DFT results

At the WC level, RhAl₃ (Pm3̄n, No. 223) shows an electronic density of states near the Fermi level (within about 0.2 eV) of 0.168 states/eV per atom.
According to r2SCAN-L, CdBe5S5Se (P3m1) has an electron effective mass of 0.88 m_e.
At the PET-OMAD-S (machine-learned potential) level, Rb₂SrMgSb₂ (P4̄m2, No. 115) shows an average volume per atom of 38 Å3/atom.
According to GGA-PBEsol, TaMo₄ (I4/mmm, No. 139) has a ρλ along the c-axis of 9.388 10⁻¹⁶ Ω m².
At the r²SCAN level, AlSb (F-43m) (-2.4% biaxial strain in the (001) plane) shows a lowest optical phonon frequency at Γ (imaginary shown as negative) of 322.7 cm^-1, an orientation-averaged phonon thermal conductivity at 300 K of 56.80 W/mK, a κ_lat ⊥ c at 300 K of 55.00 W/mK, a c-axis phonon thermal conductivity κph at T = 300 K of 60.38 W/mK and an isotropic average of the lattice thermal conductivity tensor at 300 K in the absence of isotopic disorder of 58.74 W/mK. As measured, AlSb (F-43m) has a thermal conductivity of 60 W/(m K) (298 K, undoped). As measured, unstrained AlSb (zincblende, F-43m) has a thermal conductivity of 0.56 W/(cm K) (polycrystal, 300 K, large grain).
According to GGA-PBEsol, LaScAuSi₂ (I4̄m2, No. 119) has an electronic density of states near the Fermi level (within about 0.2 eV) of 0.530 states/eV per atom, a G_Hill of 53.19 GPa, an E_VRH of 135.8 GPa, an elastic stiffness coefficient c11 of 176.0 GPa, an elastic stiffness coefficient c12 of 66.43 GPa and an elastic stiffness coefficient c13 of 68.31 GPa.
At the sX-LDA level, CaAuSb (P6₃mc, No. 186) (uniaxial strain ε = +2.4% along [11̄00]) shows an electronic density of states near the Fermi level (within about 0.2 eV) of 0.035 states/eV per atom.
According to HSEsol, Ca₂AgIn (P4/mmm, No. 123) has an electronic density of states near the Fermi level (within about 0.2 eV) of 0.595 states/eV per atom.
At the r²SCAN level, Al₇PAs₅Sb (R3m, No. 160) shows a ΔEf of -0.6 eV/atom.
At the PET-MAD-S 1.6 (machine-learned potential) level, CsScCdCl₆ (P312, No. 149) shows a ΔEf of -2.1 eV/atom.
According to PET-MAD-S 1.6 (machine-learned potential), CaMg₅Sb₄ (P3̄m1, No. 164) has an elastic stiffness coefficient c44 of 20.13 GPa, an isotropic Poisson ratio (VRH) of 0.289, a polycrystalline longitudinal elastic wave velocity vl of 4.203 km s⁻¹, a transverse wave speed cT in a polycrystalline solid of 2.288 km s⁻¹ and a ΘD (elastic) of 252.5 K.
At the HSE level, NbZn₂Ga (P4/mmm, No. 123) (uniaxially strained by -2.25% along [100], zero transverse strain) shows an electronic density of states near the Fermi level (within about 0.2 eV) of 0.175 states/eV per atom, an average vF of 8.819 10⁵ m/s, an energy difference ΔE with respect to the unstrained lattice of 6.040 meV atom⁻¹ and a uniaxial stress σ (positive in tension) of -5.910 GPa.
According to HSE06+BSE, K2NiF4-type barium orthostannate has a RI at 589 nm (incl. excitons) of 2.086.
According to HSE, Al₃Ga₂PAs₄ (Imm2, No. 44) (at 1 GPa) has a largest P–ligand distance in the first coordination shell of 2.391 Å and a volume change of -1.253 %.
According to r²SCAN, Zr₂TaSi₂ (P4/mbm, No. 127) has a 300 K lattice-scattering resistivity in the basal plane of 14.41 μΩ·cm, a ρc (phonon-limited, 300 K) of 17.16 μΩ·cm, an electron-phonon coupling parameter of 0.174 and an electronic mean free path ℓ at 300 K of 13.29 nm.
At the GGA-PBEsol level, Cd3HgZn2Te5Se (Cm) shows a hole effective mass (harmonic mean over directions) of 0.109 m_e, a G_Hill of 16.82 GPa, an E_VRH of 44.90 GPa, a frequency of the highest optical mode at Γ in the computed cell of 195.5 cm^-1, an alloy formation enthalpy from the Cm parent compounds Cd₃HgZn₂Te₆ and Cd₃HgZn₂Se₆ of 7.386 meV atom⁻¹ and an isotropic Poisson ratio (VRH) of 0.335.
At the r²SCAN level, CuAl₃As₂Se₂ (P4̄m2, No. 115) shows a ΘD (elastic) of 351.9 K.
According to r²SCAN, Ti₂VMo₂ (R3̄m, No. 166) has an average volume per atom of 15 Å3/atom.
According to HSE, SnSi₂ (C2/m, No. 12) (remark: doubtful: it includes the strain energy of another functional's geometry) has a ΔEf of 0.1 eV/atom.
At the DFT-LDA level, Zn2HfO4 (C2/m) shows a hole effective mass (harmonic mean over directions) of 1.259 m_e.
At the MACE-MPA-0 (machine-learned potential) level, Li3PTeSe3 (Cm) (remark: without LO-TO splitting) shows a highest Γ-point phonon frequency of 395 cm^-1.
According to GGA-PBEsol, Rb2Pd3Se4 (Fmmm) (remark: without LO-TO splitting) has a highest Γ-point phonon frequency of 256 cm^-1.
At the HSE level, Ti₆Mn₃Al₂Tl (Cmmm, No. 65) (lattice parameters set to Ti₆Mn₃TlIn₂ values) shows an electronic density of states near the Fermi level (within about 0.4 eV) of 0.355 states/eV per atom.
At the DD-RSH-CAM level, LaAgCdSb₂ (P3m1, No. 156) shows a theoretical lowest direct bandgap of 0.846 eV.
According to DFT-LDA, PtNi₃Ge₂ (P4mm, No. 99) has an average volume per atom of 13 Å3/atom.
At the MS-PBEl level, Ta₂Li (P2₁/m, No. 11) shows an electronic density of states near the Fermi level (within about 0.2 eV) of 1.035 states/eV per atom.
At the PET-OMAD-S (machine-learned potential) level, Sn3SiGe4 (P-43m) shows a frequency of the highest optical mode at Γ in the computed cell of 335.5 cm^-1 and an alloy formation enthalpy from the F4̄3m parent compounds SiGe and SnGe of 24.33 meV atom⁻¹.
According to GGA-PBEsol, Sc₃C₂ (R3̄m, No. 166) has a lowest optical phonon frequency at Γ (imaginary shown as negative) of 128.2 cm^-1.
According to PBEsol+SOC, Ir₄Ru (I4/m, No. 87) has an electronic density of states near the Fermi level (within about 0.4 eV) of 0.933 states/eV per atom.
According to LC-ωPBE, Ge₆SSeTe₄ (P3m1, No. 156) has a theoretical lowest direct bandgap of 3.839 eV.
At the HSE12s level, hexagonal Sc3In (P63/mmc) shows an average volume per atom of 24 Å3/atom. Experiment gives Sc3In (P63/mmc) a volume of 23.13 Å³/atom (diffraction).
According to AM05, LaAuZn₂Ge (Fmm2, No. 42) has an electronic density of states near the Fermi level (within about 0.4 eV) of 0.387 states/eV per atom.